hafnium zirconium lead arsenide HfZr₃Pb₂As₂ in P6̄m2 by HSE06 (remark: doubtful: it includes the strain energy of another functional's geometry) -> relative energy E_rel (reference: P3m1 ordering) -0.046 meV per atom
As₄Te₅ in P2₁/m, at p = 1 GPa by HSE06+D3 -> distance from As to its farthest first-shell neighbor 2.635 Å, volume change -6.680 %
XeC₂O₄F₂ in C2/m, -1.5% equibiaxial strain in (100) by rVV10 -> electron band mass 2.34 mₑ
TiNb₂Mn₃ intermetallic in P4/mmm by LDA (remark: doubtful: the average over energy may be far from the value at the Fermi level itself, and can even change the other way) -> mean density of states in a window of roughly ±0.2 eV centred on EF 0.780 states/eV per atom
GaAl₄BP₆ in P3m1 by PBEsol -> electron band mass 0.23 mₑ
Rb₂NbSeCl₅ in I4mm by LDA (remark: doubtful: it includes the strain energy of another functional's geometry) -> ΔEf -1.81 eV/atom
LaMnTiSn2 in I-4m2 by PBEsol (remark: doubtful) -> net spin moment 0.38 μB/atom
MgB2GeO6 in R-3 by LDA -> calculated E_gap 4.52 eV
YAlB₂O₆ in R3̄ by r2SCAN -> calculated E_gap 6.15 eV
tin monoxide in Pca2₁, +3% strain along [100], no Poisson relaxation by r2SCAN+rVV10 -> reciprocal of the direction-averaged inverse hole effective mass 0.852 mₑ, median optical transition energy E_med 4.557 eV, strain energy per atom 2.246 meV per atom, stress along the uniaxial loading direction (positive for tension) 1.517 GPa
BC₂V₆ in R3̄, -1% equibiaxial strain in (0001) by r2SCAN -> out-of-plane strain normal to (0001) 0.415 %
molybdenum chromium niobium nitride Mo₂CrNbN₄ in P3̄m1 by optB88-vdW -> mean density of states in a window of roughly ±0.2 eV centred on EF 0.464 states/eV per atom
In₈Pb₂AsP₃ in Pm by LDA -> volume 23.7 Å3/atom
Cd2Sn2AsSb3 in C2, -2.25% biaxial strain in the (100) plane, other dimensions held by r2SCAN -> mean distance to the closest neighbouring atom 2.680 Å, minimum first-shell coordination distance d_min of As 2.620 Å, distance from As to its farthest first-shell neighbor 2.624 Å
TaRhCoPt intermetallic in Pmmm by r2SCAN -> mean density of states in a window of roughly ±0.2 eV centred on EF 0.296 states/eV per atom, mean Fermi velocity ⟨vF⟩ 3.859 10⁵ m/s, spin polarisation near the Fermi level -65.09 %, largest on-site spin moment 1.219 Bohr magnetons
Y6IrO12 in R-3, +1.5% uniaxial strain along [0001] by PBEsol -> reciprocal of the direction-averaged inverse hole effective mass 2.945 mₑ, largest on-site spin moment 1.548 Bohr magnetons, strain energy per atom 1.662 meV per atom, stress along the uniaxial loading direction (positive for tension) 2.810 GPa
Rh2CoBi in I4/mmm by PBEsol -> magnetocrystalline anisotropy energy density (positive for an easy axis) 1.804 MJ/m³, local orbital moment on the most magnetic species 0.157 Bohr magnetons, isotropic Poisson ratio (VRH) 0.338, longitudinal sound speed in the polycrystalline material 4.629 km/s, polycrystalline transverse sound velocity 2.289 km/s, Debye temperature ΘD from the average sound velocity 309.8 K
Ni₃AgIn₄ intermetallic in P4/mmm, P4/mmm configuration, 33% heteroatomic pairs by r2SCAN -> theoretical density 9.479 g/cm^3, mean distance to the closest neighbouring atom 2.720 Å
copper gallium diselenide in P4₂/m by PET-OMat-S (machine-learned potential) -> volume 29.4 Å3/atom [observed: CuGaSe2 (I-42d): volume = 21.76 Å³/atom (293 K, diffraction)]
TiNb2Pt4Al in R-3m by MS2 -> calculated E_gap 0.00 eV
sodium gold zirconium telluride NaAu₃ZrTe₄ in P4̄2m, -3.6% equibiaxial strain in (100) by mTASK (remark: doubtful) -> reciprocal of the direction-averaged inverse hole effective mass 0.549 mₑ
Ga₂SiO₅ in Pnma, at p = 3 GPa by r2SCAN -> a-axis length 7.812 Å, cell length b 5.926 Å, unit-cell edge length c 7.665 Å, theoretical density 4.634 g/cm^3, mean distance to the closest neighbouring atom 1.701 Å, minimum first-shell coordination distance d_min of Si 1.580 Å
neptunium tetrabromide in I4₁/amd, +0.75% equibiaxial strain in (100) by CHGNet 0.3.0 (machine-learned potential) -> volume 33.9 Å3/atom
CuH2OCl in Pmma by PBEsol -> theoretical density 3.512 g/cm^3, mean distance to the closest neighbouring atom 1.406 Å, a-axis length 5.641 Å, cell length b 4.120 Å, unit-cell edge length c 4.760 Å, mean Cu-site bond distance (CN = 2) 1.994 Å